Simulation summary

GaS (C2/m) by HSE06+D3 → volume 20.9 Å³/atom; vs measured: GaS (P63/mmc): volume 21.57 Å³/atom (diffraction)
ScTe3 (P21/m) by DFT-r2SCAN → volume 31.2 Å³/atom